Computed values

MgHgCd2Te4 [R3m, No. 160] by MACE-MPA-0+D3(BJ) (machine-learned potential) -> atomic volume 34.7 A^3/atom
ZnZrF6 [P-31c, No. 163] by HSE06+BSE -> binding energy of the first direct exciton 2.116 eV, E_opt (first bright exciton) 6.233 eV, RI at 589 nm (incl. excitons) 1.584
Fe3PtNi12 [P4/mmm, No. 123] by DFT-r2SCAN -> mass density 9.974 g cm⁻³, average nearest-neighbor distance ⟨d_NN⟩ 2.476 angstrom, lattice constant a 3.549 angstrom, unit-cell parameter c 14.10 angstrom, average nearest-neighbor distance at the 12-coordinate Pt site 2.552 angstrom
CaMn2Sb2 [P-3m1, No. 164] by DFT-HSE06 (remark: not the ground state) -> DOS within ~0.2 eV of E_F 0.315 states/eV per atom, spin polarization near the Fermi level -24.19 %, highest spin magnetic moment among all atomic sites 4.287 Bohr magnetons [expt.: ordered moment = 3.46 μB (for Mn, neutron diffraction)]